Calculations on Ag2CdTe4Ti (space group I-42m) with TM yield a calculated smallest direct gap of 0.808 eV.
Calculations on tantala (space group Pmmn) (-3% strain applied along the [010] axis) with GAM yield a calculated smallest direct gap of 3.569 eV. Experimentally, unstrained Ta2O5 (Amm2) has a band gap of 4.0 eV (powder, diffuse reflectance).
Calculations on LiRhSbY (space group F-43m) with optB88-vdW yield a calculated smallest direct gap of 0.996 eV.
Calculations on CaF6He2Ti (space group Fm-3m) with DD-RSH-CAM yield a calculated smallest direct gap of 12.04 eV.